{"formula": "C4Se6", "sg": "P21/c", "xc": "CAM-B3LYP", "computed smallest direct gap [eV]": 4.533}
{"formula": "zinc silicon diphosphide", "sg": "Pna21, #33", "xc": "hybrid DFT (HSE06)", "computed smallest direct gap [eV]": 2.269, "experiment": "ZnSiP2 (I-42d): smallest direct gap = 3.03 eV (80 K, thermoreflection)"}
{"formula": "ordered CsCuCdSe1.5S0.5", "sg": "Cm, #8", "case": "uniaxially strained by +2.25% along [100], zero transverse strain", "xc": "hybrid DFT (HSE06)", "computed smallest direct gap [eV]": 3.101, "direction-averaged hole mass mh (harmonic mean) [m₀]": 1.110, "strain energy Es [meV per atom]": 1.461, "axial stress under uniaxial loading (tensile positive) [GPa]": 0.671}
{"formula": "ordered Ga0.4Al0.6P0.2As0.8", "sg": "Imm2, #44", "xc": "HSE03", "computed smallest direct gap [eV]": 1.891}
{"formula": "Al3In3P2As3Sb", "sg": "Pmm2, #25", "xc": "DFT (PBEsol)", "computed smallest direct gap [eV]": 0.498}
{"formula": "ordered SrZr0.5Ti0.5O3", "sg": "P4/mmm, #123", "xc": "DFT (PBEsol)", "computed smallest direct gap [eV]": 2.072}
{"formula": "Ga3AlSe2S2", "sg": "P3m1", "xc": "HSE06+D3", "computed smallest direct gap [eV]": 2.579, "direction-averaged hole mass mh (harmonic mean) [m₀]": 0.528}
{"formula": "ordered Si0.5Ge0.25Sn0.25", "sg": "Pmm2, #25", "case": "biaxially strained by +3% in the (001) plane", "xc": "DFT (r2SCAN)", "computed smallest direct gap [eV]": 0.467}
{"formula": "NaF5", "sg": "I41/amd, #141", "xc": "PBE0-1/3", "computed smallest direct gap [eV]": 3.777, "median of the optical transition energies [eV]": 4.164}
{"formula": "zinc fluorotitanate", "sg": "Fm-3m, #225", "case": "pressure: 8 GPa", "xc": "GLLB-SC", "computed smallest direct gap [eV]": 7.182}
{"formula": "cotunnite (PbCl2)", "sg": "Pnma", "case": "+2.25% shear strain between [010] and [100]", "xc": "DFT (PBEsol)", "computed smallest direct gap [eV]": 3.819, "experiment": "unstrained PbCl2 (orthorhombic, Pnma): band gap = 4.88 eV (298 K)"}
{"formula": "GaBN2", "sg": "Aem2", "case": "at 4 GPa", "xc": "hybrid DFT (HSE06)", "computed smallest direct gap [eV]": 4.527}
{"formula": "LaBiIn2O6", "sg": "P-6m2", "xc": "hybrid DFT (HSE06)", "computed smallest direct gap [eV]": 3.534}
{"formula": "h-BN", "sg": "P63/mmc", "case": "+0.5% uniaxial strain along [1-100]", "xc": "hybrid DFT (HSE06)", "computed smallest direct gap [eV]": 4.796, "experiment": "BN (hexagonal (h-BN), P63/mmc): smallest direct gap = 6.4 eV (film, 300 K, photocurrent spectroscopy)"}
{"formula": "ordered Hf0.5Ti0.5GeO4", "sg": "Imm2, #44", "case": "biaxially strained by +1.5% in the (001) plane", "xc": "DFT (PBEsol)", "computed smallest direct gap [eV]": 1.536}
{"formula": "C6H11NO2", "sg": "Pna21, #33", "case": "pressure: 6 GPa", "xc": "M06-SX", "computed smallest direct gap [eV]": 6.784}